DFT results

Compound	Symmetry	Case	measured	Theory	Remark	Volume per atom [A^3/atom]
hexagonal CsScS<sub>2</sub>	P6<sub>3</sub>/mmc, no. 194	-	-	MACE-MPA-0+D3(BJ) (machine-learned potential)	-	25.2
pyrochlore Sc<sub>2</sub>Si<sub>2</sub>O<sub>7</sub>	Fd-3m, no. 227	at 2 GPa	Sc2Si2O7 (C2/m) at ambient pressure: volume = 11.47 Å³/atom (diffraction)	rigid-ion Morse (force field)	-	9.6
LuAl	Pm-3m	-	-	optB86b-vdW	-	21.2
monoclinic K<sub>4</sub>Pd<sub>2</sub>Te<sub>3</sub>Se	Cm, no. 8	-	-	PBEsol	-	30.4
tetragonal SrCo<sub>2</sub>Ga<sub>2</sub>	I4/mmm, no. 139	-	-	PBEsol	-	17.3
rhombohedral Ba<sub>2</sub>LaSbO<sub>6</sub>	R-3, no. 148	-	-	r2SCAN	-	16.1
KCsS	P63/mmc	-	-	HSE06	-	35.3
IrGa2	Immm	-	IrGa2 (Cmcm): volume = 15.32 Å³/atom (diffraction)	PBEsol	-	14.2
orthorhombic Cs<sub>2</sub>Na<sub>2</sub>HfTe<sub>4</sub>	C222, no. 21	-	-	MS0	-	44.8
cubic Au<sub>6</sub>MgAl	Fm-3m, no. 225	-	-	PET-OMat-S (machine-learned potential)	-	17.5
tetragonal RbNaCdSe<sub>2</sub>	I-4m2, no. 119	-	-	PET-OMat-S (machine-learned potential)	-	30.6
orthorhombic MgY<sub>2</sub>Co<sub>2</sub>	Immm, no. 71	at 1.5 GPa	-	HISS	doubtful: it relaxed to a cell whose proportions differ from the given one's by over 8%	19.2
trigonal HfSi<sub>2</sub>S<sub>6</sub>	P-31m, no. 162	-	-	rev-vdW-DF2	-	20.0
triclinic RuAs<sub>4</sub>	P-1, no. 2	-	-	r²SCAN+D3(BJ)-ATM	-	18.8
tetragonal MgZn<sub>4</sub>SSe<sub>4</sub>	I-4m2, no. 119	-1% uniaxial strain along [001]	-	optB88-vdW	-	23.3
triclinic Lu<sub>3</sub>ScS<sub>8</sub>	P1, no. 1	-	-	PBEsol	-	20.4